First-principles data

CoCuIn$_{2}$ (P-6m2, #187), pressure: 6 GPa | DFT-PBEsol | lattice constant a: 2.968 Å | lattice constant c: 8.104 Å | density: 9.458 g/cm³ | mean distance to the nearest neighbour: 2.627 Å | shortest distance from Cu to its first shell of neighbours: 2.708 Å | longest distance from Cu to its first shell of neighbours: 2.968 Å
Pb$_{2}$Si$_{3}$C$_{3}$Sn$_{2}$ (R3m, #160), pressure: 16 GPa | DFT (LDA) | lattice constant a: 3.101 Å | lattice constant c: 55.52 Å | density: 8.322 g/cm³ | mean distance to the nearest neighbour: 2.156 Å | shortest distance from C to its first shell of neighbours: 1.793 Å | longest distance from C to its first shell of neighbours: 2.012 Å
AuCuV$_{2}$Te$_{4}$ (P-6m2, #187), pressure: 15 GPa | DFT-PBE | lattice constant a: 3.307 Å | lattice constant c: 16.80 Å | density: 9.107 g/cm³ | mean distance to the nearest neighbour: 2.498 Å | mean distance from the Te site to its 4 nearest neighbours: 2.549 Å
PdPt2Te3 (Cmc21) | DFT-PBE | lattice constant a: 4.258 Å | lattice constant b: 22.24 Å | lattice constant c: 5.679 Å | density: 10.86 g/cm³ | mean distance to the nearest neighbour: 2.803 Å | shortest distance from Pd to its first shell of neighbours: 2.806 Å
AlB$_{5}$As$_{6}$ (Pm, #6), (100)-plane biaxial strain: +2% | rev-vdW-DF2 | lattice constant a: 6.066 Å | lattice constant b: 3.561 Å | lattice constant c: 8.807 Å | density: 4.631 g/cm³ | mean distance to the nearest neighbour: 2.132 Å | shortest distance from As to its first shell of neighbours: 2.062 Å
NbV (Cmmm, #65), (010)-plane biaxial strain: -1.2% | DFT-PBE | lattice constant a: 3.170 Å | lattice constant b: 4.705 Å | lattice constant c: 4.222 Å | density: 7.587 g/cm³ | mean distance to the nearest neighbour: 2.640 Å | shortest distance from Nb to its first shell of neighbours: 2.640 Å
Mg3Zn3SSe5 (Cm), +2.25% biaxial strain in the (001) plane | DFT-r2SCAN | lattice constant a: 7.193 Å | lattice constant b: 12.46 Å | lattice constant c: 6.992 Å | density: 3.925 g/cm³ | mean distance to the nearest neighbour: 2.476 Å | shortest distance from Zn to its first shell of neighbours: 2.424 Å
Mn$_{2}$Ga$_{7}$Pb$_{3}$ (C2/c, #15) | DFT-PBE | lattice constant a: 9.713 Å | lattice constant b: 10.16 Å | lattice constant c: 9.996 Å | β of the conventional cell: 94.20 °
paraelectric LiNbO$_{3}$ | DFT-PBE | lattice constant a: 5.222 Å | lattice constant c: 13.78 Å | density: 4.525 g/cm³ | mean distance to the nearest neighbour: 1.989 Å [measured: a = 5.138, c = 13.499 Å (diffraction); LiNbO3 (trigonal, R3c): density = 4.64 g/cm³ (X-ray density)]
GeBi$_{2}$Te$_{4}$ (R-3m, #166) | rev-vdW-DF2 | lattice constant a: 4.362 Å | lattice constant c: 41.41 Å | density: 7.306 g/cm³ | mean distance to the nearest neighbour: 3.050 Å | shortest distance from Te to its first shell of neighbours: 3.016 Å | longest distance from Te to its first shell of neighbours: 3.273 Å [measured: a = 4.324, c = 41.38 Å (hexagonal), density = 7.54 g/cm³ (hexagonal)]
NaEuZn$_{2}$ (P4/mmm, #123), pressure: 1 GPa | DFT-PBE | lattice constant a: 3.632 Å | lattice constant c: 7.257 Å | density: 5.304 g/cm³ | mean distance to the nearest neighbour: 3.135 Å | shortest distance from Zn to its first shell of neighbours: 3.125 Å | longest distance from Zn to its first shell of neighbours: 3.164 Å
WMo3Te8 (Imm2), +1% biaxial strain in the (010) plane | rev-vdW-DF2 | lattice constant a: 3.570 Å | lattice constant b: 27.99 Å | lattice constant c: 6.184 Å | density: 8.020 g/cm³ | mean distance to the nearest neighbour: 2.739 Å | shortest distance from Mo to its first shell of neighbours: 2.738 Å
TaVS$_{5}$ (I4mm, #107), pressure: 1 GPa | DFT-PBE | lattice constant a: 6.307 Å | lattice constant c: 11.00 Å | density: 2.976 g/cm³ | mean distance to the nearest neighbour: 2.222 Å | shortest distance from Ta to its first shell of neighbours: 2.250 Å | longest distance from Ta to its first shell of neighbours: 2.348 Å
MoSn$_{4}$S$_{10}$ (P-3m1, #164), pressure: 4 GPa | rVV10 | lattice constant a: 3.611 Å | lattice constant c: 27.51 Å | density: 4.764 g/cm³ | mean distance to the nearest neighbour: 2.560 Å | shortest distance from Sn to its first shell of neighbours: 2.576 Å | longest distance from Sn to its first shell of neighbours: 2.576 Å
ordered GaAs$_{0.8}$Sb$_{0.2}$ (Cm, #8) | DFT-PBEsol | lattice constant a: 13.47 Å | lattice constant b: 4.073 Å | lattice constant c: 9.954 Å | density: 5.383 g/cm³ | mean distance to the nearest neighbour: 2.466 Å | β of the conventional cell: 119.6 °
ordered LiTa$_{0.5}$Nb$_{0.5}$O$_{3}$ (R-3, #148), pressure: 3 GPa | DFT-PBE | lattice constant a: 5.171 Å | lattice constant c: 13.78 Å | density: 5.989 g/cm³ | mean distance to the nearest neighbour: 1.980 Å | shortest distance from Li to its first shell of neighbours: 1.978 Å | longest distance from Li to its first shell of neighbours: 1.978 Å
MgCd3Zn2S6 (P3m1), +1% biaxial strain in the (0001) plane | DFT-PBE | lattice constant a: 4.084 Å | lattice constant c: 19.81 Å | density: 3.972 g/cm³ | mean distance to the nearest neighbour: 2.444 Å | shortest distance from Zn to its first shell of neighbours: 2.352 Å | longest distance from Zn to its first shell of neighbours: 2.455 Å
LuGaO$_{3}$ (P6$_{3}$/mmc, #194) | DFT-PBEsol | lattice constant a: 3.418 Å | lattice constant c: 11.56 Å | density: 8.310 g/cm³ | mean distance to the nearest neighbour: 1.980 Å | shortest distance from Ga to its first shell of neighbours: 1.907 Å | longest distance from Ga to its first shell of neighbours: 1.973 Å [measured: LuGaO3 (phase not stated): density = 8.8 g/cm³]
CuO (P63/mmc) | PBE+D3(BJ) | lattice constant a: 3.205 Å | lattice constant c: 17.00 Å | density: 5.242 g/cm³ | mean distance to the nearest neighbour: 1.851 Å | shortest distance from O to its first shell of neighbours: 1.850 Å | longest distance from O to its first shell of neighbours: 1.851 Å [measured: CuO (tenorite, C2/c): density = 6.4 g/cm³]
TiSi$_{6}$C$_{7}$ (R3m, #160), (0001)-plane biaxial strain: -1.5% | DFT-PBEsol | lattice constant a: 3.057 Å | lattice constant c: 54.08 Å | density: 3.419 g/cm³ | mean distance to the nearest neighbour: 1.880 Å | shortest distance from Ti to its first shell of neighbours: 1.965 Å | longest distance from Ti to its first shell of neighbours: 2.056 Å
Zr$_{2}$Ti$_{2}$NbN$_{5}$ (Immm, #71) | DFT-r2SCAN | lattice constant a: 3.126 Å | lattice constant b: 4.441 Å | lattice constant c: 15.63 Å | density: 6.751 g/cm³ | mean distance to the nearest neighbour: 2.186 Å | shortest distance from Zr to its first shell of neighbours: 2.212 Å
AlAsO$_{4}$ (I-4, #82), under uniaxial strain of -1% in the [001] direction | DFT-PBEsol | lattice constant a: 5.142 Å | lattice constant c: 7.489 Å | density: 2.783 g/cm³ | mean distance to the nearest neighbour: 1.706 Å | shortest distance from As to its first shell of neighbours: 1.696 Å | longest distance from As to its first shell of neighbours: 1.696 Å [measured: unstrained AlAsO4 (trigonal, P3121): density = 3.359 g/cm³]
CoPtPd2Si4 (Pm), +1.5% uniaxial strain along [001] | DFT-PBE | lattice constant a: 5.508 Å | lattice constant b: 3.416 Å | lattice constant c: 6.098 Å | density: 8.383 g/cm³ | mean distance to the nearest neighbour: 2.382 Å | shortest distance from Pd to its first shell of neighbours: 2.420 Å
TiCoSi (P-62m, #189), (0001)-plane biaxial strain: +1% | DFT-PBE | lattice constant a: 6.084 Å | lattice constant c: 3.679 Å | density: 5.698 g/cm³ | mean distance to the nearest neighbour: 2.427 Å | shortest distance from Si to its first shell of neighbours: 2.350 Å | longest distance from Si to its first shell of neighbours: 2.622 Å
Co$_{4}$Ta$_{2}$O$_{9}$ (P-3c1, #165) | PBE+U | lattice constant a: 5.212 Å | lattice constant c: 14.26 Å [measured: a = 5.181, c = 14.174 Å (Nb2Mn4O9 type)]
ordered Al$_{2}$Se$_{1.5}$Te$_{1.5}$ (P2/m, #10), (001)-plane biaxial strain: -0.75% | PBE+D3(BJ) | lattice constant a: 6.561 Å | lattice constant b: 3.792 Å | lattice constant c: 9.689 Å | density: 5.110 g/cm³ | mean distance to the nearest neighbour: 2.580 Å | shortest distance from Te to its first shell of neighbours: 2.641 Å
BiAlO$_{3}$ (R-3c, #167), pressure: 2 GPa | DFT-PBEsol | lattice constant a: 5.343 Å | lattice constant c: 12.88 Å | density: 8.886 g/cm³ | mean distance to the nearest neighbour: 1.996 Å | mean distance from the Bi site to its 12 nearest neighbours: 2.666 Å [measured: BiAlO3 (perovskite, R3c) at ambient pressure: density = 8.201 g/cm³ (from unit-cell volume)]
rhombohedral Sb (R-3m, #166), (0001)-plane biaxial strain: -1% | DFT-PBEsol | lattice constant a: 4.284 Å | lattice constant c: 11.17 Å | density: 6.834 g/cm³ | mean distance to the nearest neighbour: 2.920 Å | shortest distance from Sb to its first shell of neighbours: 2.920 Å | longest distance from Sb to its first shell of neighbours: 3.291 Å [measured: unstrained Sb (A7 rhombohedral (hexagonal axes), R-3m): a = 4.301, c = 11.26 Å; unstrained Sb (grey, R-3m): density = 6.68 g/cm³ (293 K)]
WMo3N4 (P-6m2), -3% biaxial strain in the (0001) plane | DFT-PBE | lattice constant a: 2.775 Å | lattice constant c: 11.64 Å | density: 11.29 g/cm³ | mean distance to the nearest neighbour: 2.138 Å | shortest distance from N to its first shell of neighbours: 2.115 Å | longest distance from N to its first shell of neighbours: 2.232 Å
Pt2Ge (P63/mmc) | DFT-PBEsol | lattice constant a: 4.194 Å | lattice constant c: 6.003 Å | density: 16.80 g/cm³ | mean distance to the nearest neighbour: 2.564 Å
PdIn (Pm-3m), at 9 GPa | DFT-PBEsol | lattice constant a: 3.188 Å | density: 11.34 g/cm³ | mean distance to the nearest neighbour: 2.761 Å | shortest distance from Pd to its first shell of neighbours: 2.761 Å | longest distance from Pd to its first shell of neighbours: 2.761 Å | change in volume: -5.433 % [measured: PdIn (CsCl type, Pm-3m) at ambient pressure: a = 3.22 Å]
Fe$_{2}$CoBO$_{5}$ (P-1, #2) | PBE+U | lattice constant a: 3.193 Å | lattice constant b: 6.600 Å | lattice constant c: 10.05 Å